DFT results

Crystal; Space group; Theory; Remark; Result; experiment
cubic (3C) SiC with aluminum doping of 10^16.5 cm⁻³, grown at 1200 °C and anion share 1; -; VASP (PBEsol with hybrid band edges); -; "log₁₀ of the hole density in cm⁻³ 16.49; acceptor ionization energy E_A 0.0839 eV; chemical potential excess over saturation -0.825 eV"; -
ScPdAs(110) surface; No. 129; r2SCAN+rVV10; -; surface energy per unit area 1.33 J/m2; -
La2MoO4(Te2O5)(TeO3); No. 62; HSE06 hybrid DFT; -; calculated minimum direct energy gap 4.30 eV; -
Ba2YNbO6; Fm-3m; r2SCAN meta-GGA; -; "elastic shear modulus 85 GPa; E-modulus 214 GPa"; Young's modulus = 217 GPa (nanoindentation)
Th3O4NF(11-20) surface; No. 156; HSE06, with the vacuum from r2SCAN; -; "ionization energy (HSE06) 4.42 eV; HSE06 electron affinity -0.02 eV"; -
WSe2, doped with 10^20.7 cm⁻³ Nb, grown at 1100 °C with anion share 0.5; -; HSE06 defect energies with mass action; in holes, at the solubility limit; common logarithm of the doping limit per cubic centimetre 21.03; -
EuSe2; P4/nmm; r2SCAN meta-GGA; -; "maximum local moment m_max 6.53 μ_B; μ_0M 1.00 T; magnitude of the spin polarisation P at the Fermi energy 89 %; energy of the lowest non-ferromagnetic order relative to the ferromagnetic state 8 meV per magnetic atom"; EuSe2 (tetragonal, I4/mcm): saturation moment per atom = 2.333 μB (single crystal, in a saturating field, 2 K, isothermal magnetisation)
GaSe grown at 900 °C (anion share 1) with Cd at a doping level of 10^17.7 cm⁻³; -; HSE06 defect energies in mass-action equilibrium; -; "log₁₀ of the hole density in cm⁻³ 16.21; log10 of the compensating charge density in cm⁻³ 15.26"; -
threefold-coordinated oxygen vacancy adjacent to Al and Mg in polar HfO2 at Δμ(O) = −2 eV; -; our DFT code (r2SCAN, Freysoldt); -; "thermal trap depth of the first electron 0.830 eV; optical trap depth E_opt for the first electron 1.96 eV; effective correlation energy U 0.176 eV; binding energy E_b 2.28 eV"; -
crystal of CuScO2 grown at anion share 0.7, copper share 0.5 and a temperature of 1100 °C, with magnesium doping of 10^20.2 per cm³; -; HSE06 defect energies in mass-action equilibrium; -; "log₁₀ of the hole density in cm⁻³ 19.30; log10 of the compensating charge density in cm⁻³ 17.8; chemical potential excess over saturation 0.0591 eV"; -
LaRh3Be; No. 221; r2SCAN meta-GGA; the magnetic order is undecided; magnetization M 0.09 μB per atom; -
Li2PbCl6; No. 5; r2SCAN+rVV10; -; formation enthalpy -1.43 eV per atom; -
HfV2Ga4; I4/mmm; r2SCAN meta-GGA; -; "ρ 8.65 g/cm3; formation energy ΔE_cp relative to the most competing phases -52 meV per atom; cohesive energy (E_coh) 4.31 eV per atom; density of states at the Fermi energy 0.17 per eV per atom"; -
CdSO4; P6222; r2SCAN meta-GGA; -; mean atomic volume 14.1 Å³/atom; CdSO4 (Pmn21): volume = 12.12 Å³/atom (diffraction)
cadmium defect in Al10Ga22In4N36; -; VASP (PBE+U); -; "capture barrier for holes 0.135 eV; luminescence energy E_lum 2.28 eV"; -
NaCa2PdH5; No. 140; r2SCAN meta-GGA; -; "ρ 3.04 g/cm3; formation energy ΔE_cp relative to the most competing phases 32 meV per atom; cohesive energy (E_coh) 2.87 eV per atom"; -
Ba2Rh5B4; No. 12; r2SCAN meta-GGA; -; formation enthalpy -0.49 eV per atom; -
CsPb2F5; No. 139; HSE06 hybrid DFT; -; calculated bandgap energy 4.82 eV; -
RbPa2As3; No. 164; DFT (PBE); -; formation enthalpy -0.86 eV per atom; -
C15 ScAl2; -; r2SCAN meta-GGA; -; magnetization M 0.00 μB per atom; -
scrutinyite (lead(IV) oxide); -; optB86b-vdW; -; mean atomic volume 14.0 Å³/atom; volume = 13.49 Å³/atom (diffraction)
Ba2IrPtGa2; No. 4; r2SCAN meta-GGA; -; "ρ 8.31 g/cm3; formation energy ΔE_cp relative to the most competing phases 16 meV per atom; cohesive energy (E_coh) 4.49 eV per atom; density of states at the Fermi energy 0.51 per eV per atom"; -
Li2CaSiSe4; No. 121; HSE06 hybrid DFT; -; calculated bandgap energy 2.74 eV; -
Ga3AsTe2(0001) surface; No. 193; r2SCAN meta-GGA; -; surface energy per unit area 0.01 J/m2; -
Cs4Zr6SbTe11(100) surface; No. 6; r2SCAN meta-GGA; -; surface energy per unit area 0.24 J/m2; -
ZnTe grown in a hydrogen ambient (10^0 bar, 750 °C, anion share 0.5) with P at a doping level of 10^16.8 cm⁻³ and given a post-growth anneal at 400 °C; -; VASP (PBEsol with hybrid band edges); in holes, at the solubility limit; common logarithm of the doping limit per cubic centimetre 18.39; -
CsSb4O6I(0001) surface; No. 191; r2SCAN+rVV10; -; "ionization energy (IE) calculated with a semilocal XC functional 5.92 eV; EA (semi-local DFT) 3.15 eV"; -
wakefieldite-(Nd) (neodymium vanadate); -; r2SCAN meta-GGA; -; formation enthalpy -3.25 eV per atom; -
ScMn4Al8; No. 139; r2SCAN meta-GGA; -; "maximum local moment m_max 2.60 μ_B; μ_0M 0.00 T; magnitude of the spin polarisation P at the Fermi energy 0.0 %; energy of the lowest non-ferromagnetic order relative to the ferromagnetic state -22 meV per magnetic atom"; -
SrSnS3; No. 62; r2SCAN+rVV10; -; magnetization M 0.00 μB per atom; -
Au contact to GaP(110) with 2 monolayers of interfacial ZnS; -; PBEsol line-up and work functions (HSE06 valence edge cancels); -; pinning factor S 0.23; -
rhombohedral caesium germanium chloride; No. 160; r2SCAN+rVV10; -; magnetization M 0.00 μB per atom; -